DFT results

* CaBa2B2Se6 (C2/m, #12): r2SCAN0 calculated E_g (direct) 3.534 eV
* BaP (P-6m2, #187): r2SCAN calculated E_g (direct) 0.795 eV
* Zn3Mg3Se5Te (P3m1, #156), cell parameters taken from Cd3Zn3Se5Te: MN15-L calculated E_g (direct) 1.371 eV
* AlBN2 (Pmma): PBE0@PBE calculated E_g (direct) 4.782 eV
* SrHfS3 (strontium hafnium sulfide) (I4/mcm, #140): DD-RSH-CAM calculated E_g (direct) 2.187 eV
* Nb2Br7Cl (Cm): PBE0-1/3 calculated E_g (direct) 3.137 eV
* Rb3NbTe4 (I-43m): DSH calculated E_g (direct) 2.497 eV
* BaGe7P12 (R-3, #148), +1% (0001) biaxial strain: HSE06 calculated E_g (direct) 1.752 eV
* Rb4HgP2 (R-3m): B3LYP calculated E_g (direct) 1.923 eV
* CdMgCa2Sr2P4 (Cm, #8), uniaxial strain ε = +2% along [100]: r2SCAN calculated E_g (direct) 1.673 eV
* ZnCd2Mg2Se5 (Imm2, #44), cell parameters taken from Mg2Cd2ZnS5: HSE06 calculated E_g (direct) 2.875 eV, median energy of optical transitions 7.098 eV
* CI3F3Si (C2/m, #12): rVV10 calculated E_g (direct) 2.458 eV
* KNbO3 (potassium metaniobate) (Pm-3m, #221), uniaxial strain ε = -0.5% along [001]: LDA calculated E_g (direct) 2.191 eV
* AlIn4P4As (R3m, #160): PBEsol calculated E_g (direct) 0.470 eV
* stannite copper cadmium tin sulphide, uniaxial strain ε = +0.5% along [100]: HSE06 calculated E_g (direct) 1.227 eV, energy difference ΔE with respect to the unstrained lattice 0.071 meV per atom, uniaxial stress σ (positive in tension) 0.212 GPa; vs experiment: unstrained Cu2CdSnS4 (I-42m): band gap = 1.38 eV
* C3H5N9 (P-1, #2), +1.5% (001) biaxial strain: evGW0@r2SCAN calculated E_g (direct) 7.027 eV